First-principles data

crystal; space group; system; theory; remark; result; experiment
Mg4GeSiO8; P3m1; +0.75% biaxial strain in the (10-10) plane; SevenNet-l3i5 (machine-learned potential); -; cell volume per atom 11.2 Å^3/atom; -
anatase-type stannic oxide; -; at 9 GPa; PBE; -; computed band gap E_g 2.05 eV; SnO2 (P42/mnm) at ambient pressure: band gap = 3.3 eV (powder, diffuse-reflectance absorption edge)
ordered W0.25Mo0.75O3; Pm, monoclinic; +2.4% biaxial strain in the (001) plane, other dimensions held; rVV10; -; "average nearest-neighbor distance ⟨d_NN⟩ 1.790 Å; shortest Mo nearest-neighbour distance 1.690 Å; maximum distance from Mo to its first-shell neighbors 2.260 Å"; -
Al4LiPd; R-3m, rhombohedral; at 7.5 GPa; LDA; -; N(E) within ~0.2 eV of E_F 0.350 states/eV per atom; -
CuAg3I4; R-3m, rhombohedral; -; PET-OMAD-S (machine-learned potential); -; cell volume per atom 25.6 Å^3/atom; -
stannite copper cadmium tin selenide; -; at 1 GPa; r²SCAN; -; "unit-cell edge length a 5.826 Å; c-axis length 11.41 Å; ρ_calc 5.782 g/cm3; average nearest-neighbor distance ⟨d_NN⟩ 2.459 Å; shortest Se nearest-neighbour distance 2.408 Å; maximum distance from Se to its first-shell neighbors 2.650 Å"; "Cu2CdSnSe4 (I-42m) at ambient pressure: a = 5.81 Å; Cu2CdSnSe4 (tetragonal, I-42m) at ambient pressure: density = 5.76 g/cm³"
cubic perovskite MoBaO3; -; +1% biaxial strain in the (110) plane; rev-vdW-DF2; -; cell volume per atom 13.4 Å^3/atom; -
SnTiS4; Cm, monoclinic; -3% biaxial strain in the (100) plane, other dimensions held; PBE+D3(BJ); -; "N(E) within ~0.4 eV of E_F 0.187 states/eV per atom; energy relative to the unstrained structure 19.90 meV/atom; average in-plane stress (σ_xx + σ_yy)/2 (tensile > 0) -5.222 GPa"; -
MgI2; P4/mmm; -; LDA; -; cell volume per atom 48.6 Å^3/atom; MgI2 (P-3m1): volume = 34.18 Å³/atom (150 K, diffraction)
ordered Cd0.5Zn0.5Cl2; -; isolated sheet; HSE06@PBE; -; ionization energy 8.87 eV; -
PbCdSSe; R3m, rhombohedral; -1% biaxial strain in the (10-10) plane; HSE06@PBE; -; computed direct band gap 1.386 eV; -
CoB; Pnma; -1% uniaxial strain along [100]; PBEsol; -; "maximum distance from Co to its first-shell neighbors 2.117 Å; average Poisson strain 0.312 %"; -
AlCu7Ag8; P3m1, trigonal; -1.5% uniaxial strain along [11-20]; PBE; -; "unit-cell edge length a 2.823 Å; c-axis length 35.70 Å; ρ_calc 9.095 g/cm3; average nearest-neighbor distance ⟨d_NN⟩ 2.686 Å; shortest Al nearest-neighbour distance 2.554 Å; maximum distance from Al to its first-shell neighbors 2.823 Å"; -
Zn2As3I; C2/c, monoclinic; -1.5% uniaxial strain along [010]; GLLB-SC; -; computed direct band gap 1.845 eV; -
ordered TiMoGe1.5Si2.5; Amm2, orthorhombic; -; PBEsol; -; computed band gap E_g 0.00 eV; -
3R-molybdenum(IV) sulfide; -; +0.75% biaxial strain in the (0001) plane; GFN1-xTB (tight binding); doubtful: it relaxed to a cell whose proportions differ from the given one's by over 8%; computed band gap E_g 0.95 eV; -
cubic lead titanium oxide; Pm-3m, cubic; -; LAK; -; hole effective mass (harmonic mean over directions) 0.469 m₀; -
ordered PbW0.5Mo0.5O4; I-4, tetragonal; -; PBE; -; formation enthalpy -1.90 eV/atom; -
Pb2CGe; P-4m2; -; PBEsol; -; "ρ_calc 8.378 g/cm3; average nearest-neighbor distance ⟨d_NN⟩ 2.452 Å; unit-cell edge length a 3.986 Å; c-axis length 6.227 Å; average distance from the Pb site to its 2 nearest neighbors 2.365 Å"; -
Al2ScIn3N6; P31m, trigonal; -; r²SCAN; -; cell volume per atom 13.5 Å^3/atom; -
MgCe; Pm-3m, cubic; +2.4% uniaxial strain along [001]; PW91; without LO-TO splitting; highest optical phonon frequency at Γ 214 cm-1; -
ordered Ba0.5Sr0.5ZrO3; Amm2, orthorhombic; +1.2% biaxial strain in the (001) plane; r²SCAN; -; electron effective mass m* 0.57 m₀; -
WMoTe4; P21/m; -3.6% uniaxial strain along [010]; r2SCAN+D3(BJ); -; "unit-cell edge length a 6.361 Å; unit-cell parameter b 3.373 Å; c-axis length 14.42 Å; ρ_calc 8.507 g/cm3; average nearest-neighbor distance ⟨d_NN⟩ 2.727 Å; shortest Mo nearest-neighbour distance 2.684 Å"; -
Sr2TiRuO6; P4/mmm; -; PBE; -; cell volume per atom 12.2 Å^3/atom; -
carborundum; R3m, rhombohedral; -; PBEsol; -; "unit-cell edge length a 2.861 Å; c-axis length 35.52 Å; ρ_calc 3.174 g/cm3; average nearest-neighbor distance ⟨d_NN⟩ 1.813 Å; shortest C nearest-neighbour distance 1.536 Å; maximum distance from C to its first-shell neighbors 1.894 Å"; SiC (α, P63mc): density = 3.2 g/cm³ (ceramic, sintered)
GeSiN2O; Cm, monoclinic; -0.8% biaxial strain in the (100) plane; PBE; -; out-of-plane strain normal to (100) 0.382 %; -
WTiHfSi6; P2, monoclinic; -; PET-OMAD-S (machine-learned potential); -; bulk modulus B 161 GPa; -
Mn3Co3Pt2; P4mm; -; LDA; not the ground state; "N(E) within ~0.2 eV of E_F 1.485 states/eV per atom; spin polarisation near the Fermi level -21.49 %; largest atomic spin magnetic moment 3.156 μ_B"; -
titania; P6422, hexagonal; -; GFN1-xTB (tight binding); -; cell volume per atom 17.0 Å^3/atom; TiO2 (P42/mnm): volume = 10.39 Å³/atom (diffraction)
MgGeNSb; P3m1, trigonal; -; MACE-MPA-0 (machine-learned potential); -; bulk modulus B 49 GPa; -
Zn2Na2O3; P21/c, monoclinic; -3.6% biaxial strain in the (100) plane, other dimensions held; PBEsol; -; electron effective mass m* 0.25 m₀; -
Pt2CoFe; P4/mmm, tetragonal; -; PBEsol; -; "N(E) within ~0.2 eV of E_F 0.937 states/eV per atom; average Fermi velocity 3.576 10⁵ m/s; spin polarisation near the Fermi level -56.54 %; largest atomic spin magnetic moment 2.899 μ_B; energy relative to the Cmmm phase 3.47 meV/atom"; -